{"compound": "rubidium iodate", "space_group": "Pmn21", "system": "P replacing O (2-fold site), 1 in 24", "method": "r2SCAN meta-GGA", "theoretical largest energy gap near the Fermi level [eV]": 1.452, "theoretical highest occupied to lowest unoccupied eigenvalue gap [eV]": 0.856, "experiment": "undoped RbIO3 (R3m): optical gap = 4.0 eV (at an unstated temperature)"}
{"compound": "Cd2SnSe4", "space_group": "Fmm2", "method": "PET-MAD-S 1.6 (machine-learned potential)", "average volume per atom [Å^3/atom]": 29.9}
{"compound": "Ga2SSe2", "space_group": "Cm", "system": "neutral S vacancy, 30-atom cell, from the pure elements", "method": "DFT (PBEsol)", "E_f [eV]": 2.78}
{"compound": "La6RhCo2(11-20)", "space_group": "P-31m", "system": "3.5 Å film", "method": "DFT (PBEsol)", "near-Fermi-level density of states (DOS, window half-width ≈ 0.2 eV) [states/eV per atom]": 1.058}
{"compound": "Pb5CdSe6", "space_group": "C2/m", "method": "DFT (PBEsol)", "formation energy from the elements [eV per atom]": -0.52}
{"compound": "Hf4Ti2CN5", "space_group": "P1", "method": "SCAN+rVV10", "near-Fermi-level density of states (DOS, window half-width ≈ 0.4 eV) [states/eV per atom]": 0.308}
{"compound": "Cu3Sn", "space_group": "I4/mmm", "system": "Ni replacing Cu (site 2 of 2), 1 in 24", "method": "MACE-MPA-0 (machine-learned potential)", "substitutional energy [eV]": -0.31}
{"compound": "V3B2", "space_group": "P4/mbm", "system": "Y replacing vanadium (12-fold site), 1 in 18", "method": "DFT (PBEsol)", "lattice parameter a [Å]": 5.753, "unit cell dimension c [Å]": 3.014, "⟨dNN⟩ (dopant site, 12-fold coordination) [Å]": 2.592, "ΔV_atom/V_atom [%]": 3.752}
{"compound": "Sc2ZnGa", "system": "(110) film, about 9 Å thick, with Au for the outermost Ga", "method": "HSE06 hybrid DFT", "near-Fermi-level density of states (DOS, window half-width ≈ 0.2 eV) [states/eV per atom]": 0.535}
{"compound": "LaAl3O6(001)", "space_group": "C2/c", "system": "10.9 Å film", "method": "MS1", "remark": "doubtful: it includes the strain energy of another functional's geometry", "specific surface energy [J/m2]": 1.55}
{"compound": "CaTi2O4", "space_group": "Cmcm", "method": "AM05", "near-Fermi-level density of states (DOS, window half-width ≈ 0.4 eV) [states/eV per atom]": 0.429}
{"compound": "CaBe2Ge2-type ThCo2P2(100)", "system": "6.0 Å film", "method": "HSE06 hybrid DFT", "near-Fermi-level density of states (DOS, window half-width ≈ 0.2 eV) [states/eV per atom]": 0.198, "spin polarization near the Fermi level [%]": 21.13, "max. atomic spin moment ms [Bohr magnetons]": 1.541}
{"compound": "HfFeNiSi2(100)", "space_group": "I-4m2", "system": "5.5 Å film", "method": "HSE06 hybrid DFT", "remark": "doubtful: it includes the strain energy of another functional's geometry", "specific surface energy [J/m2]": 2.05}
{"compound": "Ba2Pd6SiP", "space_group": "R-3m", "system": "neutral vacant Ba site, 30-atom cell", "method": "DFT (PBEsol)", "near-Fermi-level density of states (DOS, window half-width ≈ 0.4 eV) [states/eV per atom]": 0.354}
{"compound": "Sr2CaAu(010)", "space_group": "Pnma", "system": "20.6 Å film", "method": "HSE12s", "theoretical energy gap [eV]": 0.00}
{"compound": "Rb2NaMnH6", "space_group": "P-3m1", "method": "r2SCAN+SOC", "average electron effective mass [m₀]": 1.34}
{"compound": "YCu4P2(001)", "space_group": "P42/mnm", "system": "9.4 Å film", "method": "HSE06 hybrid DFT", "near-Fermi-level density of states (DOS, window half-width ≈ 0.2 eV) [states/eV per atom]": 0.272}
{"compound": "Ga4Al3N5P2", "space_group": "Cm", "system": "Hg replacing Ga (site 3 of 4), 1 in 8", "method": "DFT-LDA", "remark": "doubtful: it includes the strain energy of another functional's geometry", "substitutional energy [eV]": 3.19}
{"compound": "CsNaPH", "space_group": "P3m1", "system": "Ca replacing Na, 1 in 9", "method": "DFT (PBEsol)", "substitutional energy [eV]": -0.05}
{"compound": "Ag5Au2", "space_group": "C2/m", "method": "DFT (PBEsol)", "remark": "doubtful: the k-mesh, or the interpolation on it, may be too coarse", "lattice parameter a [Å]": 4.983, "b-axis lattice constant [Å]": 2.850}
{"compound": "Sn4SbAs2(101)", "space_group": "I-42m", "system": "5.2 Å film", "method": "HSE06 hybrid DFT", "remark": "doubtful: it includes the strain energy of another functional's geometry", "specific surface energy [J/m2]": 0.47}
{"compound": "CoRuCu10", "space_group": "Cm", "method": "r2SCAN meta-GGA", "Poisson's ratio (Voigt–Reuss–Hill average)": 0.359, "polycrystalline P-wave velocity [km/s]": 5.064, "vt (polycrystal) [km/s]": 2.374, "Debye temperature from elastic constants [K]": 350.4}
{"compound": "Fe3PtNi2", "space_group": "Pmma", "method": "MACE-MPA-0 (machine-learned potential)", "formation energy from the elements [eV per atom]": -0.11}
{"compound": "YCu11Zn", "space_group": "P-1", "method": "SOGGA", "near-Fermi-level density of states (DOS, window half-width ≈ 0.4 eV) [states/eV per atom]": 0.376}